{"formula": "Ni2CoFe", "sg": "Pmm2", "xc": "MEAM (force field)", "volume [Å³ per atom]": 11.2}
{"formula": "SnMnSr2O6", "sg": "P4/mmm", "xc": "CHGNet 0.3.0 (machine-learned potential)", "remark": "not the ground state", "volume [Å³ per atom]": 12.9}
{"formula": "ordered Sn0.75Ge0.25O2", "sg": "I-42m", "case": "at 5 GPa", "xc": "DFT-PBEsol", "volume [Å³ per atom]": 10.6}
{"formula": "Ge2SbS2I3", "sg": "Cmcm", "xc": "rev-vdW-DF2", "volume [Å³ per atom]": 28.2}
{"formula": "ZrN", "sg": "P63/mmc", "experiment": "ZrN (Fm-3m): volume = 11.99 Å³/atom (diffraction)", "xc": "MACE-MPA-0 (machine-learned potential)", "volume [Å³ per atom]": 12.3}
{"formula": "In4P3Cl3", "sg": "P-1", "case": "-1% biaxial strain in the (001) plane", "xc": "optB88-vdW", "volume [Å³ per atom]": 25.4}
{"formula": "ZrSi2N4", "sg": "R3m", "xc": "PET-MAD-S 1.6 (machine-learned potential)", "volume [Å³ per atom]": 10.5}
{"formula": "CoFe", "sg": "Pm-3m", "experiment": "volume = 11.66 Å³/atom (diffraction)", "xc": "MACE-MPA-0 (machine-learned potential)", "volume [Å³ per atom]": 11.7}
{"formula": "RuMnAs", "sg": "P-62m", "experiment": "volume = 14.76 Å³/atom (diffraction)", "xc": "MACE-MPA-0 (machine-learned potential)", "volume [Å³ per atom]": 15.0}
{"formula": "cristobalite-like BPO4", "experiment": "volume = 10.38 Å³/atom (diffraction)", "xc": "PBE+D3(BJ)", "volume [Å³ per atom]": 10.6}
{"formula": "MgSr2Ge2O7 melilite", "case": "+0.5% uniaxial strain along [001]", "xc": "rigid-ion Morse (force field)", "volume [Å³ per atom]": 15.8}
{"formula": "Ba2ScTaO6", "sg": "Pmm2", "case": "-3% uniaxial strain along [100]", "xc": "DFT (r2SCAN)", "volume [Å³ per atom]": 13.9}
{"formula": "rutile NbO2", "experiment": "NbO2 (I41/a): volume = 11.68 Å³/atom (diffraction)", "xc": "DFT-PBE", "volume [Å³ per atom]": 12.1}
{"formula": "Ti3WSi4", "sg": "Pmm2", "xc": "DFT-PBE", "volume [Å³ per atom]": 14.9}
{"formula": "ReO3-type AlF3", "case": "-3% biaxial strain in the (001) plane", "experiment": "unstrained AlF3 (R-3c): volume = 10.92 Å³/atom (diffraction)", "xc": "DFT-PBEsol", "volume [Å³ per atom]": 11.3}
{"formula": "FeSr2O3Cl", "sg": "P4/nmm", "case": "no spin", "experiment": "FeSr2O3Cl (P4/nmm): volume = 15.72 Å³/atom (diffraction)", "xc": "DFT-PBEsol", "volume [Å³ per atom]": 14.7}